HSE06 hybrid DFT predicts that Li$_{3}$B$_{2}$O$_{4}$F [P-1] has a calculated least direct gap of 7.46 eV.
HSE06 hybrid DFT gives Ag$_{2}$Se [Cmc2$_{1}$] a calculated least direct gap of 1.21 eV. When Ag2Se (P212121) is measured, the band gap is 0.07 eV (approximate).
HSE06 hybrid DFT gives Na$_{2}$AuP [Cmcm] a calculated band gap of 0.76 eV.
DFT (PBE) predicts that chalcopyrite CuAlTe$_{2}$ has a calculated band gap of 1.01 eV. In the lab, it shows a band gap of 2.06 eV.
DFT (PBE) gives LiMg$_{2}$Pd [Fm-3m] a net magnetic moment of 0.00 μB per atom.
r2SCAN+rVV10 predicts that CsRbCr$_{2}$Br$_{6}$ [Cc] has a net magnetic moment of 0.00 μB per atom.
r2SCAN+rVV10 gives KAgMn$_{3}$Se$_{4}$ [Cmm2] a net magnetic moment of 0.00 μB per atom.
HSE06+D3 predicts that Hg$_{3}$Te$_{2}$Cl$_{2}$ [I2$_{1}$3] has a volume of 28.3 Å³ per atom. In experiments on Hg3Te2Cl2 (I213), the volume is 29.01 Å³/atom (diffraction).
r2SCAN meta-GGA gives MgCrP [Pnma] a formation energy of -0.51 eV per atom.
r2SCAN meta-GGA predicts that La$_{8}$Sb$_{3}$I$_{8}$ [P-3m1] has a density of 5.22 g/cm³, an energy above competing phases of 28 meV/atom, a cohesive energy of 4.14 eV/atom and a states at Fermi level of 0.35 per eV per atom.
r2SCAN meta-GGA gives CoVO$_{3}$ [P-1] a density of 5.31 g/cm³.
r2SCAN+D4 predicts that NbI4 [Cmc21] has a formation energy of -0.58 eV per atom. When NbI4 (Cmc21) is measured, the formation enthalpy is -260 kJ/mol.
GW (G0W0@r2SCAN) predicts that ZB GaAs has a calculated band gap of 1.45 eV. Experimentally, GaAs (F-43m) has a band gap of 1.35 eV (cubic).
r2SCAN linear response gives Fe3CrO6 [R3] (transition: Curie) a Curie-Weiss temperature by linear response of -945 K, a magnon bandwidth by linear response of 134 meV and a spin-wave stiffness by linear response of 1901 meV Å².
HSE06 hybrid DFT gives Ar2LaInF6 [Fm-3m] a calculated band gap of 8.37 eV.
r2SCAN meta-GGA gives Ni$_{4}$Be$_{2}$GaSi [P4/mmm] a volume of 10.1 Å³ per atom.
r2SCAN+U predicts that Li2MnTiO4 [I-4m2] has a net magnetic moment of 0.00 μB per atom.
r2SCAN meta-GGA predicts that ScMo$_{2}$Al$_{4}$ [I4/mmm] has a shear modulus of 95 GPa and a Young's modulus of 233 GPa.
DFT (PBE) predicts that 2H-SrNiO$_{3}$ has a volume of 12.3 Å³ per atom.
DFT (PBE) gives TiMnSb2 [P-3m1] a density of 6.77 g/cm³, an energy above competing phases of 70 meV/atom, a cohesive energy of 3.87 eV/atom and a states at Fermi level of 0.75 per eV per atom.
r2SCAN+U predicts that Rb$_{2}$Co$_{2}$O$_{5}$ [R-3m] has a lead of parallel spins over the best other order of -464.4 meV per magnetic atom.
r2SCAN+D4 predicts that Ga$_{2}$HfTe$_{4}$ [P3m1] has a formation energy of -0.66 eV per atom.
r2SCAN meta-GGA predicts that YCuSe$_{2}$ [Pnma] has a formation energy of -1.42 eV per atom.
optB86b-vdW predicts that SnP$_{2}$Se$_{6}$ [R3] has an exfoliation energy of 21.6 meV/Å².
r2SCAN meta-GGA predicts that GaSbO$_{4}$ [I4$_{1}$md] has a density of 6.58 g/cm³, an energy above competing phases of -102 meV/atom and a cohesive energy of 4.59 eV/atom. Experiment gives GaSbO4 (tetragonal, P42/mnm) a density of 6.57 g/cm³ (powder, from lattice parameters, X-ray density).
DFT (PBE) predicts that Sr$_{7}$LaAs$_{6}$ [R3] has a volume of 30.4 Å³ per atom.
HSE06 hybrid DFT predicts that PbF$_{2}$ [P31m] has a calculated band gap of 4.45 eV. In the lab, PbF2 (Fm-3m) shows a band gap of 5.84 eV (298 K, reflectance).
r2SCAN+rVV10 gives CsBaAuGe4 [P21/m] a net magnetic moment of 0.00 μB per atom.
r2SCAN meta-GGA predicts that KCuH$_{2}$ [Immm] has a volume of 15.7 Å³ per atom.
r2SCAN+U gives A-site-ordered perovskite BiMn$_{3}$Cr$_{4}$O$_{12}$ (remark: the magnetic order is undecided) a largest atomic moment of 3.43 μB, a magnetisation of 1.38 T and a lead of parallel spins over the best other order of 0.0 meV per magnetic atom.
r2SCAN meta-GGA predicts that L12 Ni$_{3}$Sn [Pm-3m] has a bulk modulus of 187 GPa.
r2SCAN meta-GGA gives HfTi$_{2}$Cr$_{3}$Ge$_{3}$ [Amm2] a density of 7.67 g/cm³, an energy above competing phases of 36 meV/atom, a cohesive energy of 4.65 eV/atom and a states at Fermi level of 0.42 per eV per atom.